Simulation summary

compound & symmetry & method & result & experiment \\
\hline
Ti9O11 & P1 & r2SCAN+U & theoretical band gap 0.1 eV & - \\
Rb$_{2}$Pb$_{3}$O$_{7}$ & P31m & hybrid DFT (HSE06) & theoretical E$_{g}$ (direct) 1.81 eV & - \\
K$_{2}$MgZrS$_{4}$ & P2/m & r2SCAN+rVV10 & volume 23 Å³ per atom & - \\
TlInO$_{2}$ & R-3m & r2SCANh & theoretical band gap 1.5 eV & - \\
Mn$_{2}$CuBi$_{2}$ & P-6m2 & DFT (r2SCAN) & total magnetic moment per atom 1.6 μB per atom & - \\
TiCuSn & P6$_{3}$/mmc & DFT (r2SCAN) & volumetric mass density 7.67 g/cc; formation energy with respect to competing phases 12 meV atom⁻¹; cohesive energy 4.18 eV/atom; DOS at the Fermi level 0.40 per eV per atom & - \\
Na$_{3}$Cu$_{4}$O$_{8}$ & P-1 & DFT (r2SCAN) & ΔE$_{f}$ -1.0 eV/atom & - \\
InBr & Pm-3m & HSEsol & theoretical E$_{g}$ (direct) 1.24 eV; volumetric mass density 5.46 g/cc; formation energy with respect to competing phases 49 meV atom⁻¹ & InBr (Cmcm): smallest direct gap = 2.33 eV (2 K, polarised reflection); InBr (orthorhombic, Cmcm): density = 4.96 g/cm³ \\